Calculated properties

Co₄P₄SSe₃ (R3, no. 146); PBEsol; B_0 164 GPa
ScPdNi4 (F-43m), +3% uniaxial strain along [110]; PBEsol (remark: without LO-TO splitting); highest-frequency Γ mode without LO–TO splitting 372 cm-1
iridium nickel gallium boride (IrNi₂GaB) (P4/mmm, no. 123); r2SCAN; formation energy -0.18 eV/atom
LaPtSbO6 (P312), +1.6% biaxial strain in the (0001) plane, other dimensions held; HSE06; computed electronic band gap 4.00 eV
W2RuN (P-6m2); PET-OMat-S (machine-learned potential); G_Hill 123.4 GPa; modulus of elasticity (Hill average) 326.5 GPa; C11 465.0 GPa; C12 218.4 GPa; C13 213.9 GPa; C33 552.6 GPa
cadmium zinc telluride (CdZn₄Te₅) (P3m1, no. 156), -2% (0001) biaxial strain; r²SCAN+rVV10; E_strained − E_unstrained 7.564 meV/atom; mean in-plane normal stress in the tension-positive convention -2.122 GPa
calcium indium aluminum chloride (CaInAlCl₆) (P312, no. 149); r²SCAN+rVV10 (remark: doubtful); hole effective mass m_h* harmonically averaged over directions 0.826 m0
HfTi₂Pt₄Bi₄ intermetallic (I4̄2m, no. 121); r2SCAN (remark: doubtful); hole effective mass m_h* harmonically averaged over directions 0.682 m0
FeLiO₆SnZr (R3, no. 146); PBEsol+SOC (remark: not the ground state; doubtful: it includes the strain energy of another functional's geometry); mixing energy relative to LiFeSn₂O₆ and LiFeZr₂O₆ in the R3 structure 22.52 meV/atom
Mg2AgInSe4 (I-42m), at 4 GPa; HSE06; computed electronic band gap 2.40 eV
B2 CuTi (Pm3̄m, no. 221); WC (remark: doubtful: a missing or small moment may come from starting with too little spin, or none); mean density of states in a window of roughly ±0.2 eV centred on E_F 1.888 states/eV per atom; Fermi velocity averaged over the Fermi surface 1.960 10⁵ m/s
cesium rubidium sulfide (Cs₃RbS₂) (P4̄m2, no. 115), at 1 gigapascals; v2-sregTM; computed electronic band gap 1.81 eV
CuGaZn (P4/nmm), on the lattice of CuGaAl; optB86b-vdW; mean density of states in a window of roughly ±0.2 eV centred on E_F 0.350 states/eV per atom
C₂F₂NaO₆Rb₅ (Pm, no. 6); r2SCAN; formation energy -2.10 eV/atom
BeAgVO4 (I-4); r2SCAN; lowest zone-center optical phonon frequency (negative if imaginary) 73.50 cm-1; lattice thermal conductivity at 300 K, averaged over x, y and z 3.674 W/mK; lattice thermal conductivity κ_⊥ (normal to c) at 300 K 4.126 W/mK; lattice contribution to the c-axis thermal conductivity at 300 K 2.769 W/mK; orientation-averaged phonon thermal conductivity at 300 K for isotopically pure material 3.679 W/mK
Nb₃MoRu₂ intermetallic (P4/mmm, no. 123); HSE06; formation energy -0.36 eV/atom
zircon-type ScVO4 (I41/amd), at 2 GPa; HISS; computed smallest valence-to-conduction band gap at the same k-point 5.075 eV; vs lab value: ScVO4 (I41/amd) at ambient pressure: optical gap = 3.49 eV (77 K, lowest band of the luminescence excitation spectrum)
Ga₂GeMgN₄ (I4̄2m, no. 121), under uniaxial strain of -1.5% in the [001] direction; HSE06; computed electronic band gap 3.42 eV
cobalt hafnium silicide (Co₂HfSi₂) (I4/mmm, no. 139); PBEsol; lowest zone-center optical phonon frequency (negative if imaginary) 142.6 cm-1
magnesium cadmium sulfide (MgCdS₂) (Pm, no. 6); PET-MAD-S 1.6 (machine-learned potential); formation energy -1.12 eV/atom
NbPd₅Zn intermetallic (P4/mmm, no. 123); PBEsol; C33 214.6 GPa; C44 97.81 GPa; Voigt-Reuss-Hill Poisson ratio ν_VRH 0.307; longitudinal wave velocity of the polycrystalline aggregate 5.122 km/s; polycrystalline transverse sound velocity 2.701 km/s; Debye temperature from elastic constants 361.7 K
Sc₃Cu₂Zn intermetallic (P4/mmm, no. 123), under uniaxial strain of -0.5% in the [110] direction; r2SCAN; a 3.244 Å; c-axis lattice parameter 9.934 Å; theoretical density 5.201 g/cm³; average nearest-neighbour interatomic distance 2.804 Å; d_min(Cu–first shell) 2.783 Å; longest Cu–X distance (X = first-shell neighbor) 2.829 Å
indium aluminum gallium telluride (In₂AlGaTe₄) (I4̄2m, no. 121); PBEsol; cell volume per atom 29.5 Å^3/atom
lithium zirconium selenide (LiZrSe₂) (P3̄m1, no. 164), under uniaxial strain of +0.75% in the [0001] direction; WC; mean density of states in a window of roughly ±0.2 eV centred on E_F 0.417 states/eV per atom; Fermi velocity averaged over the Fermi surface 5.054 10⁵ m/s
YCuOTe (P4/nmm); r2SCAN (remark: without LO-TO splitting); highest-frequency Γ mode without LO–TO splitting 490 cm-1
Cs2RbWF6 (Fm-3m); r2SCAN; a 9.387 Å; theoretical density 5.212 g/cm³; average nearest-neighbour interatomic distance 2.367 Å
Ni₃PtAu₄ intermetallic (R3̄m, no. 166); PBEsol; net magnetization 0.14 μB per atom
RuCuAl intermetallic (P4/nmm, no. 129); optB88-vdW (remark: doubtful: it includes the strain energy of another functional's geometry); formation energy -0.26 eV/atom
GeHfSi₃Ti (C2, no. 5); MS2; mean density of states in a window of roughly ±0.4 eV centred on E_F 0.335 states/eV per atom
Zr3TiSi4 (Pm); LDA; formation energy -0.98 eV/atom
V₁₀InGa intermetallic (C2/m, no. 12); r²SCAN+D3(BJ); computed electronic band gap 0.00 eV
lithium tin nitride (Li₂SnN₂) (P3̄m1, no. 164); PET-MAD-S 1.6 (machine-learned potential); lattice thermal conductivity at 300 K, averaged over x, y and z 12.31 W/mK; lattice thermal conductivity κ_⊥ (normal to c) at 300 K 14.53 W/mK; lattice contribution to the c-axis thermal conductivity at 300 K 7.871 W/mK; orientation-averaged phonon thermal conductivity at 300 K for isotopically pure material 12.77 W/mK